First-principles data

PET-OMat-S (machine-learned potential) run on TiV3Ru8Ni4 (I4/mmm, no. 139) finished: V/N = 13.0 Å³ per atom
HISS run on Sn2TeSe (P4/mmm, no. 123) finished: V/N = 29.6 Å³ per atom
PET-MAD-S 1.6 (machine-learned potential) run on BaTeSeS (Pmm2, no. 25) finished: V/N = 30.2 Å³ per atom
HSE run on AlGa5N5P (P1, no. 1) finished: V/N = 12.5 Å³ per atom
PET-OMat-S (machine-learned potential) run on Co8Ni2Pt (C2/m) finished: V/N = 11.3 Å³ per atom
GGA-PBEsol run on Fe3AlInSi3 (P-1) finished: V/N = 12.7 Å³ per atom
BEEF-vdW run on SrPd3Cu2 (P6/mmm, no. 191) finished: V/N = 18.5 Å³ per atom
HSE run on Zr2PtNi (Pmn21, no. 31) finished: V/N = 17.8 Å³ per atom
GGA-PBEsol run on beta-magnesium silver antimonide (P4/nmm, no. 129) finished: V/N = 21.7 Å³ per atom; vs experiment: MgAgSb (I-4c2): volume 22.27 Å³/atom (diffraction)
PET-OMat-S (machine-learned potential) run on Ni5In2Sn (Cmmm) finished: V/N = 14.4 Å³ per atom
GGA-PBEsol run on ZrCoZn (P-62m, no. 189) finished: V/N = 14.9 Å³ per atom
r²SCAN run on Cu2ZnIn2Se2S3 (Cm) finished: V/N = 22.2 Å³ per atom